First-principles data

Q: What does r²SCAN give for tetragonal Ti$_4$AlSi$_3$ (I4/mmm)?
A: The V/N is 14.6 Å³/atom.

Task: estimate the RPBE result for tetragonal niobium dioxide (NbO$_2$) (I4$_1$/amd) (biaxially strained by -0.5% in the (001) plane).
Answer: V/N 12.2 Å³/atom
In experiments on unstrained NbO2 (I41/a), the volume is 11.68 Å³/atom (diffraction).